Simulation summary

[PET-MAD-S 1.6 (machine-learned potential)] Ba2 In1 Sn1 (space group Cm): mean atomic volume = 46 Å^3/atom
[EAM (force field)] Cu3 Pt4 (space group R3): mean atomic volume = 13 Å^3/atom
[HSE12s] Nb1 Pt2 Ta3 W2 (space group Pmm2): mean atomic volume = 17 Å^3/atom
[DFT-PBEsol] B1 La2 Pd4 Pt2 (space group I4/mmm), +2% equibiaxial strain in (001): mean atomic volume = 17 Å^3/atom
[MACE-MPA-0+D3(BJ) (machine-learned potential)] Ge2 S3 Se1 (space group Cm): mean atomic volume = 26 Å^3/atom
[MS-B86bl] Ba4 Bi1 Br1 Te2 (space group I4/mmm): mean atomic volume = 45 Å^3/atom
[DFT-r2SCAN] MgIn2HfO6 (space group R-3): mean atomic volume = 12 Å^3/atom
[MACE-MPA-0 (machine-learned potential)] Mo4CoNi3Si4 (space group Pm): mean atomic volume = 12 Å^3/atom
[PET-OMat-S (machine-learned potential)] FeTi2Ga2 (space group P4/mbm), +1.5% biaxial strain in the (001) plane: mean atomic volume = 15 Å^3/atom
[DFT-PBEsol] Cd5 Se4 Sn1 Te2 (space group Pmm2): mean atomic volume = 25 Å^3/atom
[EAM (force field)] Au1 Ni5 Pt4 (space group P4/mmm): mean atomic volume = 13 Å^3/atom
[vdW-DF-C09] S (space group P4₁2₁2), at p = 4 GPa: mean atomic volume = 19 Å^3/atom; vs expt.: S (Fddd) at ambient pressure: volume = 25.78 Å³/atom (diffraction)
[DFT-r2SCAN] Bi4SiSe8 (space group F-43m): mean atomic volume = 31 Å^3/atom
[PET-OMat-S (machine-learned potential)] MgCd2Zn3Te6 (space group Cm): mean atomic volume = 33 Å^3/atom
[DFT-r2SCAN] Cu2 In1 (space group Pnma): mean atomic volume = 15 Å^3/atom
[r²SCAN+D3(BJ)] Ga5 In3 S3 Se5 (space group P3m1), -0.75% equibiaxial strain in (0001): mean atomic volume = 25 Å^3/atom
[PET-OMat-S (machine-learned potential)] Na1 Nb1 S2 (space group P-6m2): mean atomic volume = 18 Å^3/atom; vs expt.: Na1 Nb1 S2 (P63/mmc): volume = 17.81 Å³/atom (diffraction)
[WC] Cu1 K1 P1 S4 (space group I-4) (remark: doubtful): mean atomic volume = 24 Å^3/atom
[PET-OMat-S (machine-learned potential)] Ag7 Si2 (space group P-3m1): mean atomic volume = 17 Å^3/atom
[DFT-PBEsol] Ba2 Ir3 Pt1 (space group C2/c): mean atomic volume = 20 Å^3/atom
[DFT-r2SCAN] Ge5 Sn2 Te7 (space group R-3m), uniaxial strain ε = -2% along [0001]: mean atomic volume = 28 Å^3/atom
[DFT-r2SCAN] Ag2CdSiSe4 (space group I-42m): mean atomic volume = 26 Å^3/atom
[r²SCAN+rVV10] As1 Pd1 Ru1 (space group F-43m): mean atomic volume = 16 Å^3/atom
[DFT-r2SCAN] In4Al3P5As2 (space group R3m), +2% uniaxial strain along [11-20]: mean atomic volume = 24 Å^3/atom